Calculated properties

| crystal | symmetry | system | method | computed energy gap [eV] | lab value |
|---|---|---|---|---|---|
| C16H4F6P2Se2 | P-1 | - | LDA | 1.3 | - |
| C₄H₄GaI₃N₂ | P1̄, No. 2 | - | r2SCAN-L | 2.3 | - |
| ordered Ga₀.₆₂₅Al₀.₃₇₅Se₀.₆₂₅S₀.₃₇₅ | P3m1, No. 156 | 6 GPa | HSE06+D3(BJ) | 1.2 | - |
| hafnium zirconium tin sulfide HfZrSnS₆ | R3̄, No. 148 | - | SOGGA11 | 0.8 | - |
| iridium aluminum fluoride IrAlF₆ | R3̄, No. 148 | - | HSE06 | 4.5 | - |
| RuRhCo2Al4 | I4/mmm | -1.5% biaxial strain in the (001) plane | LDA | 0.0 | - |
| ordered Na₀.₅Li₀.₅CaBr₃ | R3, No. 146 | - | PBEsol | 4.6 | - |
| scheelite-type PbWO4 | I41/a | - | HSE06 | 4.5 | band gap = 4.7 eV (thermoluminescence and photocurrent) |
| C₇H₉NO₂S | P1, No. 1 | - | revM11 | 10.4 | - |
| alpha-MnMoO4-type CrVO4 | C2/m | at 4.5 GPa | PBEsol | 0.4 | CrVO4 (phase II) at ambient pressure: band gap = 2.6 eV |
| Sc-Rh-Tl-Al compound Sc₂Rh₄TlAl | P4/mmm, No. 123 | - | HSEsol | 0.0 | - |
| Mg-Y-Zn-Cd compound MgY₂Zn₂Cd₂ | P1̄, No. 2 | - | HSE03 | 0.0 | - |
| ordered GaP₀.₅As₀.₅ | Cm, No. 8 | +3% (010) biaxial strain, out-of-plane dimension fixed | evGW0@r2SCAN | 1.6 | unstrained GaP0.5As0.5 (alloy, F-43m): band gap = 2.0 eV (300 K) |
| Ta-W-Ru compound Ta₅WRu₆ | Immm, No. 71 | - | HSE06 | 0.0 | - |
| aluminum telluride Al₂Te₃ | C2/c, No. 15 | - | HSE06 | 0.0 | Al2Te3 (phase not stated): band gap = 2.4 eV |
| Cd₂K₂SSeTe | Cm, No. 8 | (001)-plane biaxial strain: -0.75% | HSE06 | 2.2 | - |
| Al₆GaNSb₆ | Cm, No. 8 | - | mTASK | 0.2 | - |
| strontium platinum oxide Sr₂PtO₄ | Cmmm, No. 65 | - | HSE06 | 2.6 | - |
| Zr-Pd-Cu compound ZrPd₂Cu | I4/mmm, No. 139 | - | MS0 | 0.0 | - |
| C2N2S2Se | Pnma | at 0.5 GPa | GW (G0W0@HSE06) | 4.5 | - |
| lanthanum nickel copper silicide LaNiCuSi₂ | P4/nmm, No. 129 | (001)-plane biaxial strain: +0.5% | PBEsol | 0.0 | - |
| calcium magnesium fluoride CaMgF₄ | Cmcm, No. 63 | - | PBEsol | 5.9 | - |
| potassium thallium oxide KTlO | C2/m, No. 12 | +1.6% uniaxial strain parallel to [100] | HSE06 | 1.8 | - |
| ordered Ti₄Si₀.₅Ge₀.₅C₂S | Imm2, No. 44 | 16 GPa | WC | 0.0 | - |